DFT results

## 15R-SiC (R3m)
PBEsol results
a-axis lattice constant: 3.080 Å
lattice parameter c: 37.79 Å
density ρ: 3.216 g/cm^3
mean nearest-neighbour distance: 1.886 Å
shortest Si nearest-neighbour distance: 1.885 Å
largest Si–ligand distance in the first coordination shell: 1.895 Å
experiment: a = 3.08, c = 37.801 Å (15R), density = 3.21 g/cm³ (15R)

## rock-salt CsF (Fm-3m)
MACE-MPA-0 (machine-learned potential) results
cell volume per atom: 28 A^3/atom
experiment: volume = 27.11 Å³/atom (diffraction)

## WNi₂ (I4/mmm)
PET-OMat-S (machine-learned potential) results
remark: doubtful: the cell is unstable against strain in DFT
C11: 225.5 GPa
C12: 304.8 GPa
C13: 191.1 GPa
C33: 414.6 GPa
C44: 119.3 GPa

## BaMn₂Bi₂ (I4/mmm)
WC results
remark: not the ground state
magnetic moment: 1.5 μ_B/atom

## LuScTi₂O₇ (C2/m)
PBEsol results
formation energy per atom: -3.3 eV/atom

## Cd₂SeTe (R3m)
PBEsol results
cell volume per atom: 31 A^3/atom

## Zr₂HfSiO₈ (I4̄)
MACE-MPA-0+D3(BJ) (machine-learned potential) results
C44: 4.93 GPa
ν_VRH: 0.429

## InAlPAs (R3m)
r2SCAN results
calculated Eg (direct): 1.526 eV